Simulation summary

1. ScGa₃Al₄N₈ [P3m1]: PET-MAD-S 1.6 (machine-learned potential) (remark: without LO-TO splitting) highest phonon wavenumber at q = 0 (without LO–TO splitting) 837 cm-1
2. Y₂AlInO₆ [Cm], -3% (100) biaxial strain, out-of-plane dimension fixed: hybrid DFT (HSE06) (remark: without LO-TO splitting) highest phonon wavenumber at q = 0 (without LO–TO splitting) 810 cm-1
3. TaNb2 [Cmmm]: hybrid DFT (HSE06) (remark: without LO-TO splitting) highest phonon wavenumber at q = 0 (without LO–TO splitting) 209 cm-1
4. SrZnCuGe₂ [I4̄m2]: PET-OMAD-S (machine-learned potential) (remark: without LO-TO splitting) highest phonon wavenumber at q = 0 (without LO–TO splitting) 224 cm-1
5. ScPt₂Zn₃ [P6/mmm], (0001) biaxial strain, ε = +0.5%: PET-MAD-S 1.6 (machine-learned potential) (remark: without LO-TO splitting) highest phonon wavenumber at q = 0 (without LO–TO splitting) 293 cm-1
6. B5P2As2Sb [Imm2]: DFT (r2SCAN) (remark: without LO-TO splitting) highest phonon wavenumber at q = 0 (without LO–TO splitting) 767 cm-1
7. iridium monoboride [P6̄m2]: CHGNet 0.3.0 (machine-learned potential) (remark: without LO-TO splitting) highest phonon wavenumber at q = 0 (without LO–TO splitting) 426 cm-1
8. calcium zirconate [R3̄]: DFT (r2SCAN) (remark: without LO-TO splitting) highest phonon wavenumber at q = 0 (without LO–TO splitting) 654 cm-1
9. Mg₄ZnCdO₆ [C2/m]: DFT (r2SCAN) (remark: without LO-TO splitting) highest phonon wavenumber at q = 0 (without LO–TO splitting) 627 cm-1
10. SrTiPt [P4/nmm]: SevenNet-l3i5 (machine-learned potential) (remark: without LO-TO splitting) highest phonon wavenumber at q = 0 (without LO–TO splitting) 208 cm-1
11. 1T-hafnium disulfide [P3̄m1], +1.5% (0001) biaxial strain, out-of-plane dimension fixed: PET-OMat-S+D3(BJ) (machine-learned potential) (remark: without LO-TO splitting) highest phonon wavenumber at q = 0 (without LO–TO splitting) 328 cm-1; vs experimental value: unstrained HfS2 (1T, P-3m1): highest zone-centre phonon 340.2 cm⁻¹ (300 K, Raman scattering)
12. fluorine [R3̄m]: SevenNet-l3i5+D3(BJ) (machine-learned potential) (remark: without LO-TO splitting) highest phonon wavenumber at q = 0 (without LO–TO splitting) 975 cm-1
13. B20 PtAl [P213], -1.6% biaxial strain in the (111) plane: hybrid DFT (HSE06) (remark: without LO-TO splitting) highest phonon wavenumber at q = 0 (without LO–TO splitting) 363 cm-1
14. Cu2Sn2AsBiSb2 [C2]: DFT-PBEsol (remark: without LO-TO splitting) highest phonon wavenumber at q = 0 (without LO–TO splitting) 265 cm-1
15. SrAg₂Ga [R3̄m], uniaxial [11̄00] strain of -1.6%: hybrid DFT (HSE06) (remark: without LO-TO splitting) highest phonon wavenumber at q = 0 (without LO–TO splitting) 177 cm-1
16. LaH₂Br [R3̄m], at 4.5 gigapascals: HSE06+D3 (remark: without LO-TO splitting) highest phonon wavenumber at q = 0 (without LO–TO splitting) 1202 cm-1